DFT results

In experiments on NbSe2 (P63/mmc), the volume is 21.44 Å³/atom (diffraction).
Task: estimate the PBE+D3(BJ) result for NbSe2 (niobium selenide) [#194].
Answer: atomic volume 21.3 Å^3/atom

Q: What does revPBE give for InAg3O2 (indium silver oxide) [#51]?
A: The atomic volume is 20.6 Å^3/atom.

Task: estimate the PW91 result for B2NSb [P-4m2].
Answer: atomic volume 12.3 Å^3/atom

Q: What does PW91 give for zincblende GaSb [#216] (+4.5% equibiaxial strain in (001))?
A: The atomic volume is 31.2 Å^3/atom.

Task: estimate the PET-OMAD-S (machine-learned potential) result for PbAu2PSb [#38] (+2.4% [010] uniaxial strain).
Answer: atomic volume 25.5 Å^3/atom

Task: estimate the PBE result for HfSiC2 [P3m1].
Answer: atomic volume 13.3 Å^3/atom

Experiment gives Sn2K2O3 (R-3m) a volume of 21.28 Å³/atom (diffraction).
Q: What does SevenNet-0 (machine-learned potential) give for rhombohedral Sn2K2O3 [#166]?
A: The atomic volume is 22.6 Å^3/atom.

Q: What does PBEsol give for Mn2SbCl [P3m1] (remark: doubtful: the cell's symmetry or starting geometry may have kept it from a lower structure)?
A: The atomic volume is 25.3 Å^3/atom.

Task: estimate the PBEsol result for GeSiCSn [#25].
Answer: atomic volume 17.8 Å^3/atom

As measured, ZrGeO4 (I41/a) has a volume of 10.41 Å³/atom (diffraction).
Task: estimate the rigid-ion Morse (force field) result for ZrGeO4 [#119] (remark: doubtful: it relaxed to a cell whose proportions differ from the given one's by over 8%).
Answer: atomic volume 12.3 Å^3/atom

Task: estimate the SevenNet-0+D3(BJ) (machine-learned potential) result for ordered Hf0.5Zr0.5O2 [#88].
Answer: atomic volume 11.3 Å^3/atom

Q: What does rev-vdW-DF2 give for W3MoSe4Te4 [P3m1] (-1% biaxial strain in the (0001) plane)?
A: The atomic volume is 22.7 Å^3/atom.

Task: estimate the PBE result for MnNiZn2Te4 (manganese nickel zinc telluride) [#25] (+1% equibiaxial strain in (001)) (remark: doubtful).
Answer: atomic volume 28.5 Å^3/atom

Task: estimate the PBEsol result for MnZnAl4Te8 (manganese zinc aluminum telluride) [#5] (-0.5% equibiaxial strain in (001)).
Answer: atomic volume 29.8 Å^3/atom

Task: estimate the r2SCAN result for Fe2S3 (iron sulfide) [#167].
Answer: atomic volume 13.8 Å^3/atom

Measurements on SiC (R3m) find a volume of 10.37 Å³/atom (24-layer polytype, diffraction).
Q: What does non-SCC DFTB (tight binding) give for 24R-SiC?
A: The atomic volume is 10.5 Å^3/atom.

Q: What does PET-OMat-S (machine-learned potential) give for Hf3Zr [Pmm2] (at 0.5 GPa)?
A: The atomic volume is 22.5 Å^3/atom.

Q: What does MACE-MPA-0 (machine-learned potential) give for NiAs-type TiAs?
A: The atomic volume is 18.1 Å^3/atom.

Q: What does SevenNet-l3i5 (machine-learned potential) give for LiRh [P-6m2] (-1% biaxial strain in the (0001) plane)?
A: The atomic volume is 13.4 Å^3/atom.

Measurements on unstrained LiAlO2 (P41212) find a volume of 10.43 Å³/atom (345 K, diffraction).
Q: What does PET-MAD-S 1.6 (machine-learned potential) give for α-LiAlO2 [R-3m] (+1% biaxial strain in the (11-20) plane)?
A: The atomic volume is 8.1 Å^3/atom.

Task: estimate the PET-OMAD-S (machine-learned potential) result for ScNbSi (scandium niobium silicide) [#69].
Answer: atomic volume 17.1 Å^3/atom

In experiments on unstrained Pd (Fm-3m), the volume is 14.75 Å³/atom (diffraction).
Q: What does PBE give for fcc Pd (-0.5% [111] uniaxial strain)?
A: The atomic volume is 15.3 Å^3/atom.

Q: What does PBE give for Hf5NbC6 [C2/m] (+2.4% biaxial strain in the (001) plane)?
A: The atomic volume is 12.7 Å^3/atom.

Q: What does PBE+U give for the Gd-Co-Au compound Gd3CoAu5 [#148]?
A: The atomic volume is 21.6 Å^3/atom.